Crystal  Symmetry  Case  Functional  Remark  Result  lab value
orthorhombic ordered Ge₀.₂₅Si₀.₇₅  Pmn2₁, #31  +1.5% isotropic strain within the (010) plane  r2SCAN  -  theoretical smallest direct gap 0.699 eV  -
trigonal zinc silicon nitride  P3m1, #156  +3% isotropic strain within the (112̄0) plane  PBE  without LO-TO splitting  top optical phonon 942 cm⁻¹  -
CdZnCl4  -  sheet, +2% biaxial strain in its plane  PW91  -  ionization potential 8.0 eV  -
Li7NbO6  R3  -1% biaxial strain in the (0001) plane  PBEsol  -  lattice constant a 5.465 Å; lattice constant c 14.64 Å; density 3.124 g/cm³; mean distance to the nearest neighbour 1.904 Å; shortest distance from Nb to its first shell of neighbours 1.982 Å; longest distance from Nb to its first shell of neighbours 2.025 Å  -
tetragonal lithium nitride hydride  I4₁/a, #88  +1% isotropic strain within the (100) plane  PBEsol  -  static permittivity 12  -
perovskite KNiF3  Pm-3m  -  PBEsol  doubtful  theoretical band gap 0.0 eV  band gap 6.2 eV (cubic perovskite, approximate value)
tetragonal AgAsGe  P4₂/mmc, #131  -  PBE  -  theoretical band gap 0.0 eV  -
NiAs-type CuSn  -  uniaxial strain ∥ [0001]: -3%  LDA  -  density of states within about 0.2 eV of the Fermi level 0.301 states/eV per atom; mean Fermi velocity 12.16 10⁵ m/s; uniaxial stress, positive in tension -5.650 GPa  -
SSeZr  -  2D form  HSE06  -  theoretical band gap 1.5 eV  -
tetragonal potassium aluminium tetrafluoride  I4̄m2, #119  -  SCAN  -  hole mass (harmonic mean over directions) 3.511 m_e  -
BiSScTe₂  -  2D form, biaxial strain ε∥ = +3%  r2SCAN  -  mean distance to the nearest neighbour 2.930 Å; height between the outermost atoms 6.604 Å; shortest distance from S to its first shell of neighbours 2.869 Å; longest distance from S to its first shell of neighbours 3.065 Å  -
tetragonal C₃Si₂  I4̄m2, #119  uniaxial strain ∥ [001]: +1.2%  PBEsol  -  lowest optical phonon at the zone centre (negative if imaginary) 221.4 cm⁻¹  -
Bi₄GeSnTe₈  -  2D form, biaxial strain ε∥ = +2.4%  SevenNet-l3i5 (machine-learned potential)  -  energy relative to the unstrained cell 5.958 meV/atom; mean in-plane stress, positive in tension 1.586 N/m  -
orthorhombic ordered In₀.₂₅Ga₀.₇₅As  Amm2, #38  +1.5% isotropic strain within the (001) plane  GFN1-xTB (tight binding)  -  lowest optical phonon at the zone centre (negative if imaginary) 24.27 cm⁻¹  -
rhombohedral Co₂La₃  R3̄, #148  -  PBEsol  -  density of states within about 0.4 eV of the Fermi level 1.025 states/eV per atom  -
MnP-type nickel monosilicide  -  +1% isotropic strain within the (001) plane  PBEsol  -  theoretical band gap 0.0 eV  unstrained NiSi (Pnma): band gap 0 eV (metallic, no gap)
monoclinic HfSi₆TaTi  P2, #3  -  PBE+rVV10L  doubtful: it includes the strain energy of another functional's geometry  energy of formation -0.5 eV per atom  -
ZrSe2  Fm-3m  -  rVV10  -  volume 24 Å³ per atom  -
cubic AlF₆KNa₂  Fm3̄m, #225  -  GW (G0W0@PBE)  -  theoretical band gap 9.4 eV  -
CuPt-type In₀.₅Ga₀.₅P  -  +1% isotropic strain within the (0001) plane  LDA  -  energy relative to the unstrained cell 2.363 meV/atom; mean in-plane stress, positive in tension 1.623 GPa  -
rhombohedral Al₄Ni₃Pt  R3, #146  -  WC  -  theoretical band gap 0.0 eV  -
NbWS2Se2  -  sheet  revPBE  doubtful  work function 5.6 eV  -
trigonal Nb₂O₆Sn  P3̄m1, #164  -  PBE0@PBE  -  theoretical band gap 3.0 eV  Nb2O6Sn (C2/c): optical gap 2.3 eV (powder, diffuse reflectance)
trigonal InN₃Sc₂  P3̄m1, #164  -  PBEsol  -  static permittivity 46  -
monoclinic Ge₄S₂SeTe  Pm, #6  -  rev-vdW-DF2  -  volume 24 Å³ per atom  -
IrInBi  F-43m  -  PET-MAD-S 1.6 (machine-learned potential)  -  bulk modulus 100 GPa  -
orthorhombic Co₃Fe₃Pt₂  Pmmm, #47  -  EAM (force field)  -  volume 12 Å³ per atom  -
V2S3Te  P3m1  -  PBE+D3(BJ)  -  net moment 0.3 μB per atom  -
beta-tin elemental silicon  I4₁/amd, #141  -  MACE-MPA-0 (machine-learned potential)  -  bulk modulus 100 GPa  Si (Fd-3m): bulk modulus 99 GPa (experimental reference value)
tetragonal CoPd  P4/mmm, #123  -1% isotropic strain within the (001) plane  vdW-DF  -  net moment 1.1 μB per atom  unstrained CoPd (alloy, Fm-3m): saturation moment per atom 1.165 μB (magnetic induction)
ScCu2InO4  C2/m  -  LDA  doubtful: it includes the strain energy of another functional's geometry  energy of formation -2.0 eV per atom  -
tetragonal Ba₂O₆SnTi  P4mm, #99  uniaxial strain ∥ [110]: +3%  PBEsol  -  theoretical band gap 2.3 eV  -